Computed values

Calculations on cubic calcium difluoride (uniaxial strain ε = -2.25% along [111]) with r²SCAN yield a volume of 13.4 Å³/atom. Experiment gives unstrained CaF2 (Fm-3m) a volume of 13.59 Å³/atom (diffraction). Calculations on Sc3TiGa2Co6 (Immm, no. 71) with PBEsol yield a volume of 13.0 Å³/atom. With r²SCAN, we obtain for Hf3SSe2Te3 (P3m1, no. 156) (-4.5% biaxial strain parallel to (0001)) a density of states within about 0.2 eV of the Fermi level of 0.223 states/eV per atom. Calculations on lithium zinc phosphide (LiZnP) (P63mc, no. 186) with HSE06 yield a theoretical band gap of 2.00 eV. As measured, LiZnP (F-43m) has a band gap of 2.04 eV (direct). Calculations on Sr3Ti2ZrO9 (P-3m1, no. 164) ((0001) plane strained biaxially by +2.4%, remaining dimensions unchanged) with G0W0+BSE yield a binding energy of the lowest direct exciton of 0.580 eV, an energy of the lowest bright exciton of 3.714 eV and a refractive index at 589 nm with excitons of 2.255. Calculations on Ag2InAuSn2 (P-4m2) with HISS yield a volume of 23.4 Å³/atom. Calculations on TiVCN (P4mm, no. 99) with r²SCAN yield a volume of 9.3 Å³/atom. With PBEsol, we obtain for zinc-blende cadmium monosulfide (F-43m, no. 216) (uniaxial strain ε = +0.8% along [111]) (remark: without LO-TO splitting) a top optical phonon of 232 cm-1. Measurements on CdS (F-43m) find a highest zone-centre phonon of 246 cm⁻¹ (film, 4.1 nm, 100 K, in situ resonant Raman).